When layered RhLiO2 (ε_[11-20] = +1.6%, uniaxial) is calculated with GGA-PBE, the calculated band gap is 1.37 eV.
When tetragonal Ga3P2Sb [I-4m2] is calculated with WC, the calculated band gap is 0.41 eV. As measured, Ga3P2Sb (alloy, F-43m) has a band gap of 1.7 eV (film, spectroscopic ellipsometry).
When ZnSiN2 [P3m1] (at 3 GPa) is calculated with GW (G₀W₀@PBE), the calculated band gap is 2.08 eV.
We ran GW (G₀W₀@PBE) on cubic potassium antimonide and found that its calculated band gap is 1.44 eV. In experiments on it, the band gap is 1.4 eV (cubic, p-type).
When cubic Na4HI3 [Pm-3m] is calculated with MS2, the calculated band gap is 3.59 eV.
We ran GW (G₀W₀@LDA) on zinc-blende GaAs [F-43m] (-4.5% biaxial strain in the (111) plane) and found that its calculated band gap is 1.07 eV. In experiments on unstrained GaAs (F-43m), the band gap is 1.43 eV (bulk).
When tetragonal NbSiC2 [P-4m2] is calculated with optB88-vdW, the calculated band gap is 0.00 eV.
When cubic AlIrCuTi [F-43m] is calculated with GGA-PBEsol, the calculated band gap is 0.00 eV.
We ran r²SCAN on rocksalt barium selenide [Fm-3m] and found that its calculated band gap is 2.33 eV. As measured, it has a band gap of 3.42 eV (NaCl structure, 2 K, indirect, X-Gamma).
We ran GGA-PBE on tetragonal AlNiRhTi [P4mm] and found that its calculated band gap is 0.00 eV.
We ran HSE06@PBE on rhombohedral MgCN2 (magnesium cyanamide) [R-3m] ((0001) biaxial strain, ε = +1.2%) and found that its calculated band gap is 5.18 eV.
We ran HSE06@PBE on NaCl-type magnesium selenide and found that its calculated band gap is 2.73 eV. As measured, MgSe (zinc blende, F-43m) has a band gap of 4.05 eV (300 K).
We ran HSE06@PBE on tetragonal Al3P2Sb [I-4m2] (at the lattice parameters of Ga3P2Sb) and found that its calculated band gap is 1.59 eV.
We ran r²SCAN on B2NAs [P-4m2] (-1% biaxial strain in the (100) plane) (remark: doubtful: the gap is so narrow that the bands may be crossed or inverted) and found that its calculated band gap is 0.03 eV.
When β-tin [I41/amd] (pressurized to 4.5 GPa) is calculated with GGA-PBEsol, the calculated band gap is 0.00 eV. When Sn (I41/amd) at ambient pressure is measured, the band gap is 0 eV (a metal, no gap).
When tetragonal SnIn [P4/mmm] is calculated with r²SCAN, the calculated band gap is 0.00 eV. Measurements on SnIn (phase not stated) find a band gap of 0 eV (a metal, no gap).